Computed values

CrPt6Sb in P4/mmm | DFT (PBEsol) | volume 15.4 Å³ per atom
AgCd2Cu3S8Si2 in C2 | r2SCAN meta-GGA | hole mass (harmonic mean over directions) 0.653 m_e
chromium hexafluoride in R-3 | rev-vdW-DF2 | volume 12.7 Å³ per atom
AgCl6Cs2La in Fm-3m | PET-OMat-S+D3(BJ) (machine-learned potential) | volume 32.7 Å³ per atom
NbSeSi in P4/nmm, +1.6% biaxial strain in the (001) plane | SOGGA | density of states within about 0.2 eV of the Fermi level 0.461 states/eV per atom
FIN2Sr4 in R-3m | AM05 (remark: doubtful) | hole mass (harmonic mean over directions) 2.786 m_e
GaNiTa in Cmcm | RPA@r²SCAN | energy relative to the F-43m structure 49.11 meV/atom
Cr2GaN in R3m, spins ferromagnetic | AM05 | density of states within about 0.4 eV of the Fermi level 1.050 states/eV per atom | spin polarisation near the Fermi level 3.84 % | largest spin moment on one atom 0.104 μB; vs lab value: Cr2GaN (P63/mmc): ordered moment 1.56 μB (for Cr, 6 K, neutron powder diffraction)
MnNi7 in Fm-3m | r2SCAN meta-GGA | volume 10.8 Å³ per atom
CCrN4Zr4 in Imm2 | MACE-MPA-0 (machine-learned potential) | bulk modulus 229 GPa
BiHf4In in Cmmm | HSE06 hybrid DFT (remark: doubtful: it includes the strain energy of another functional's geometry) | formation energy -0.20 eV per atom
CdZrF6 in R-3 | DFT (PBEsol) | volume 18.6 Å³ per atom
AsGaInSb in P4/mmm, at 0.5 GPa | r2SCAN meta-GGA | volume 23.5 Å³ per atom
post-perovskite magnesium metagermanate in Cmcm, -1% biaxial strain in the (100) plane | r2SCAN meta-GGA | onset of strong absorption (10 per μm) 5.314 eV | reflectance at 589 nm 9.855 % | refractive index at 589 nm 1.915 | extinction coefficient at 589 nm 0.000 | refractive index at 193 nm 2.150 | extinction coefficient at 193 nm 0.225; vs lab value: unstrained MgGeO3 (phase not stated): refractive index 1.759 (at 589 nm, greatest principal value)
O5Sc2Sr2 in P4/mmm, -1% uniaxial strain along [100] | rigid-ion Morse (force field) | volume 14.8 Å³ per atom
Ni2CoAuSe8 in C2/m | r2SCAN meta-GGA | density 7.117 g/cm³ | mean distance to the nearest neighbour 2.398 Å | lattice constant a 10.31 Å | lattice constant b 7.263 Å | lattice constant c 8.084 Å | β of the conventional cell 129.2 °
CuTaTi in P4/nmm | r2SCAN meta-GGA | formation energy 0.00 eV per atom
MgHg2ZnTe4 in R3m | DFT (PBEsol) | volume 32.6 Å³ per atom
Po2Rb2Sn in Ibam | N12 (remark: doubtful: it includes the strain energy of another functional's geometry) | formation energy -0.51 eV per atom
K2NiCoH6 in P-3m1 | DFT (PBEsol) (remark: without LO-TO splitting) | highest zone-center phonon 1561 cm⁻¹
CoInNi2 in I-4m2 | SevenNet-l3i5 (machine-learned potential) (remark: doubtful: it relaxed to a cell whose proportions differ from the given one's by over 8%) | formation energy 0.03 eV per atom
BaNi4O8 in R-3m | DFT (PBEsol) | density of states within about 0.4 eV of the Fermi level 0.662 states/eV per atom | spin polarisation near the Fermi level 54.07 % | largest spin moment on one atom 0.723 μB
Se10Sn3V2 in P-3m1 | PBEsol+DMFT | calculated band gap 0.00 eV
Sn3Te4 in R-3m | TM | density of states within about 0.2 eV of the Fermi level 0.540 states/eV per atom
O3Sr2V in C2/m | DFT (PBEsol) | calculated band gap 0.72 eV
Cs3H3MoO3 in R3, +2% uniaxial strain along [1-100], other dimensions held | HSE06 hybrid DFT | electron effective mass 1.00 electron masses
As2Ga3P in Immm | DFT-LDA | formation energy -0.06 eV per atom
Ni7Pd2 in P-62m | DFT (PBEsol) | magnetic moment 0.60 μB per atom
Au2C2N2SeS in Pm | r2SCAN meta-GGA | electron effective mass 1.13 electron masses
NbO6Pb2Ta in P4/mmm, at 4 GPa | r2SCAN meta-GGA | change in volume -1.913 %
Sr2Pd4Si3 in I-4m2 | PET-OMat-S (machine-learned potential) | volume 20.3 Å³ per atom
CrPbRh2 in I4/mmm, -1% biaxial strain in the (001) plane | DFT (PBEsol) | reflectance at 589 nm 65.25 % | refractive index at 589 nm 4.010 | extinction coefficient at 589 nm 4.590 | refractive index at 193 nm 1.584 | extinction coefficient at 193 nm 1.952